First-principles data

ordered SrZr0.25Ti0.75O3 (Pmmm, No. 47), (010) biaxial strain, ε = -0.5% / DFT (r2SCAN) / cell volume per atom: 12.5 A^3/atom
LiInO2 (P-6m2), at 4 GPa, started as P3m1 / DFT-PBE / cell volume per atom: 12.3 A^3/atom
ordered Ge0.5Sn2.5N4 (F-43m, No. 216), uniaxial strain ∥ [001]: -1.5% / PET-OMat-S (machine-learned potential) / cell volume per atom: 13.0 A^3/atom
MgCd3Se2Te2 (P3m1) / PET-OMat-S (machine-learned potential) / cell volume per atom: 32.5 A^3/atom
CoNiB (Fmmm) / DFT-PBEsol / cell volume per atom: 8.4 A^3/atom
Ge2Si3 (Imm2), +0.5% uniaxial strain along [001] / DFT (r2SCAN) / cell volume per atom: 21.1 A^3/atom
Cd2ZnS3 (Imm2, No. 44) / r²SCAN+rVV10 / cell volume per atom: 23.0 A^3/atom
ordered Ga0.5Al0.5N (Pmc21, No. 26), uniaxial strain ∥ [010]: -2% / CHGNet 0.3.0 (machine-learned potential) / cell volume per atom: 11.1 A^3/atom
In (I41/amd, No. 141) / DFT (r2SCAN) / cell volume per atom: 27.4 A^3/atom; vs measured: In (I4/mmm): volume 26.02 Å³/atom (diffraction)
HfSi (P63/mmc, No. 194) / PET-OMat-S (machine-learned potential) / cell volume per atom: 24.0 A^3/atom; vs measured: HfSi (Pnma): volume 16.97 Å³/atom (diffraction)
ordered In0.5Ga0.5 (Pm-3m, No. 221) / SCAN / cell volume per atom: 22.3 A^3/atom
CuGaW2O8 (P2, No. 3) / DFT-PBEsol / cell volume per atom: 10.7 A^3/atom